Simulation summary

indium diiodide (InI2) (space group Pnna) by PET-OMAD-S (machine-learned potential) -> average volume per atom 41 Å^3/atom; vs observed: volume 42.98 Å³/atom (diffraction)
TaWMo4Al2 (space group R-3m) by EAM (force field) -> average volume per atom 17 Å^3/atom
Hf5ZrS3 (space group R3) by DFT (r2SCAN) -> average volume per atom 19 Å^3/atom
HgZnO2 (space group R-3m) by MACE-MPA-0+D3(BJ) (machine-learned potential) -> average volume per atom 14 Å^3/atom